Li4CdP2 (space group R3m); r2SCAN+rVV10 with independent particles and r2SCAN+rVV10's gap; electronic contribution to the relative permittivity at the independent-particle level 8.27; spread of the absorption onset energy E_onset between polarisations 0.09 eV
LiNbO3-type ZnSnO3; DFT-HSE06; computed min. direct gap 3.20 eV; density ρ 6.87 g/cm^3 [experimental value: band gap 3.4 eV]
KBeF3 (space group Cmc21); r2SCAN, of the electrons alone, at long wavelengths; double refraction 0.006; refractive index n 1.354
Mg1 O6 Pb2 Te1 (space group R3); DFT-r2SCAN; density ρ 8.57 g/cm^3; energy relative to the most stable decomposition products 2 meV/atom; E_coh 4.28 eV per atom
Pb2Al2O5 (space group C2/c); DFT-r2SCAN (remark: without LO-TO splitting); top zone-centre optical mode 915 1/cm
Ga2 O3 (space group Cc); DFT-r2SCAN; atomic volume 13.5 Å^3/atom [experimental value: Ga2 O3 (C2/m): volume 10.44 Å³/atom (273 K, diffraction)]
C1 N1 Y1 Zr1 (space group P4/mmm); DFT-r2SCAN; computed VBM–CBM gap 0.00 eV
Ge1 Li1 (space group P2/m); DFT-r2SCAN; atomic volume 15.6 Å^3/atom [experimental value: Ge1 Li1 (I41/a): volume 17.23 Å³/atom (293 K, diffraction)]
Ca1 H1 Pd3 (space group Pm-3m), element: H; PBEsol, harmonic; lowest Γ-point optical phonon frequency (PBEsol, negative if imaginary) -65 1/cm; PBEsol wavenumber of the highest mode at q = 0 with no LO-TO correction 231 1/cm; lowest phonon frequency at cell-doubling q-points (PBEsol, negative if imaginary) 41 1/cm; maximum phonon frequency (PBEsol) 334 1/cm
Li1 S2 Sb1 (space group C2/m); DD-r2SCANH with spin-orbit coupling; computed VBM–CBM gap 2.43 eV
Cs3 Ge1 Na2 P3 (space group P-62m), temperature: 300; Boltzmann equation in PET-MAD, on a structure that the potential relaxed and DFT didn't; relative weight of the Wigner coherence term in κ_lat at 300 K (BTE with an ML interatomic potential) 7 %; 4ph share of the total scattering rate of heat-carrying phonons at 300 K (phonon BTE with an ML potential) 14 %; cutoff MFP giving half of the total lattice thermal conductivity at 300 K by the BTE with a machine-learned force field 32.3 nm
Cu1 Pt1 Zn1 (space group Cmmm); DFT-PBEsol; minimum eigenvalue of the electron-phonon resistivity tensor ρe-ph at 300 K 3.72 μΩ cm; ρ_max/ρ_min over crystal directions 2.07; phonon-limited electrical resistivity at 77 K from the Ziman formula 1.01 μΩ cm; phonon-limited TCR at 300 K 0.35 % per K; electron momentum relaxation time at 300 K (Drude model) 21.3 fs; plasma frequency (PBEsol) 6.55 eV
Rb2Na2BaSb2 (space group R-3m); r2SCAN+rVV10; enthalpy of formation -0.75 eV per atom
As2 H3 O9 Ta1 (space group Cc); DFT-r2SCAN; atomic volume 11.4 Å^3/atom
orthorhombic perovskite NaTaO3 (space group Pnma); DFT-HSE06; computed min. direct gap 4.21 eV; computed band gap including spin-orbit coupling 4.11 eV [experimental value: band gap 4.1 eV (orthorhombic, direct), band gap 4.0 eV (orthorhombic perovskite)]
Au4 Hg2 Mg1 Pr2 (space group R-3m); DFT-PBEsol; atomic volume 22.1 Å^3/atom
O2 Rb1 Y1 (space group P63/mmc); DFT-HSE06; atomic volume 17.0 Å^3/atom
rock-salt LaS (space group Fm-3m); DFT-r2SCAN; enthalpy of formation -2.44 eV per atom [experimental value: formation enthalpy -109 kcal/mol (298 K)]
Au1 Nb3 Zn1 (space group P213); PBEsol, at 300 K with vibrations; PBEsol volume at 300 K including vibrational effects 16.65 Å^3/atom
Br1 H2 O2 Y1 (space group P21/m); rev-vdW-DF2; net magnetization 0.00 μB per atom
Mg3 Sb1 (space group I4/mmm); DFT-r2SCAN; net magnetization 0.00 μB per atom
B4 C4 Sc1 Y1 (space group P4/m); isotropic Eliashberg theory in r2SCAN; superconducting transition temperature from isotropic Eliashberg theory 2.5 K
Ni3 Th1 Zn2 (space group Cmmm); DFT-r2SCAN; atomic volume 14.9 Å^3/atom
MgWN2 (space group P63/mmc); DD-r2SCANH with spin-orbit coupling; computed VBM–CBM gap 1.61 eV
O6 S1 U1 (space group P42/m), compare: structure; RPBE; RPBE equilibrium volume 19.01 Å^3/atom; RPBE enthalpy of formation ΔHf at 0 K -2.070 eV per atom [experimental value: O6 S1 U1 (phase not stated): formation enthalpy -1845.1 kJ/mol, or -2.3904 eV/atom (298.15 K); O6 S1 U1 (P21/c): volume 15.08 Å³/atom (diffraction)]
As2 K1 Nb1 Ni1 (space group I-4m2); DFT-HSE06; computed VBM–CBM gap 0.38 eV
Ba3Ge2O4Te3 (space group R3m); r2SCAN with independent particles and HSE06's gap; electronic contribution to the relative permittivity at the independent-particle level 4.92; spread of the absorption onset energy E_onset between polarisations 0.18 eV; maximum theoretical power conversion efficiency (PCE) of a solar absorber layer 500 nm thick 5.1 %; optical absorption coefficient α at 589 nm 0.00 per μm
Cl2 Nb1 O1 (space group Pmn21); r2SCAN+rVV10 with independent particles and HSE06's gap, at long wavelengths; static birefringence Δn (IPA) 0.482; independent-particle refractive index in the long-wavelength limit 2.27
Ge2 O6 Zr1 (space group P-31m); DFT-r2SCAN; ε_inf 4.28; lowest optic-mode frequency ω_opt,min 182 1/cm; ω_max(Γ) with LO–TO splitting 776 1/cm; largest principal refractive index 2.07; largest principal component of the Born dynamical charge on zirconium 6.37 e
Ag1 Au1 S1 (space group Pbcm); r2SCAN+rVV10; density ρ 7.89 g/cm^3; E_coh 3.43 eV per atom [experimental value: Ag1 Au1 S1 (petrovskaite): density 9.44 g/cm³ (X-ray density)]
F6 Fe1 Li3 (space group R3); DFT-HSE06; net magnetization 0.00 μB per atom
Mg2 P2 Se6 (space group R-3); r2SCAN+rVV10; DOS effective mass of electrons mde 2.98 m₀; electron effective mass in the lightest direction 0.44 m₀; energy separation to the next conduction band at the CBM 0.17 eV; valence-band DOS effective mass 3.94 m₀; smallest principal effective mass of holes 0.65 m₀; energy separation between the highest and second-highest valence bands at the VBM k-point 0.48 eV